Simulation summary

BFrNa2S3 (Pmmn) | r2SCAN+rVV10 | theoretical minimum direct band gap: 2.89 eV | theoretical Eg^SOC: 2.77 eV | theoretical minimum direct band gap with spin-orbit coupling: 2.89 eV
jacobsite (Fe2MnO4) | GW (G₀W₀@HSE06) | theoretical minimum direct band gap: 2.36 eV | theoretical Eg^SOC: 2.37 eV | magnitude of the valence-band-edge exchange splitting: 1.06 eV | abs(E_CBM↑ − E_CBM↓): 2.07 eV | QP weight at the VBM: 0.75 | Z factor at the conduction band edge: 0.72 [experiment: Fe2MnO4 (Fd-3m): band gap = 1.5 eV (nanostructure, 6 nm, diffuse reflectance)]
B1 AgCl | hybrid DFT (HSE06) | theoretical minimum direct band gap: 4.53 eV | theoretical Eg^SOC: 2.36 eV [experiment: smallest direct gap = 5.1 eV (roughly, at an unstated temperature, from the absorption edge), band gap = 3.2 eV (indirect)]
C18H36I20N4 (P-1) | hybrid DFT (HSE06) | theoretical minimum direct band gap: 1.68 eV | theoretical Eg^SOC: 1.53 eV | theoretical minimum direct band gap with spin-orbit coupling: 1.53 eV